First-principles data

orthorhombic AgCu2SbS4 (120) surface (Pmn2_1, No. 31)
functional: r²SCAN
work function: 5.4 eV

delafossite AgScO2 (R-3m, No. 166)
functional: G0W0 from r2SCAN
computed difference between the direct and fundamental G0W0 band gaps without excitonic effects: 0.61 eV

orthorhombic Cd2ZnSe2S (100) surface (Imm2, No. 44)
functional: r2SCAN+rVV10
ionisation energy: 6.0 eV

hexagonal Hf5CuPb3 (21-30) surface (P6_3/mcm, No. 193)
functional: r²SCAN
work function: 4.2 eV

trigonal Ca2Al2Se5 (P-3m1, No. 164)
functional: r2SCAN+rVV10
ρ_calc: 3.79 g/cm³
decomposition energy ΔEd (compound minus competing phases): 85 meV atom⁻¹
crystal binding energy relative to isolated atoms: 4.35 eV atom⁻¹

Ba3Te2O9 (P63/mmc)
functional: r2SCAN+rVV10
total magnetic moment per atom: 0.0 μ_B/atom

Na2PdSe2 (Cmc21)
functional: r²SCAN
modulus of elasticity in shear: 15 GPa
elastic modulus (E): 39 GPa

tetragonal BaHg2Sn2 (P4/nmm, No. 129)
functional: r²SCAN
mean atomic volume: 30 Å^3/atom

tetragonal Ba3Mo2O7 (I4/mmm, No. 139)
functional: r2SCANh
total magnetic moment per atom: 0.0 μ_B/atom

rhombohedral ordered Cd0.8Zn0.2S (R3m, No. 160)
functional: HSE06
computed band gap: 2.2 eV

orthorhombic BaGe (Cmcm, No. 63)
functional: r²SCAN
mean atomic volume: 33 Å^3/atom
measured: volume = 32.45 Å³/atom (diffraction)

orthorhombic ZrPdSb (013) surface (Pnma, No. 62)
functional: r²SCAN
specific surface energy: 1.2 J/m^2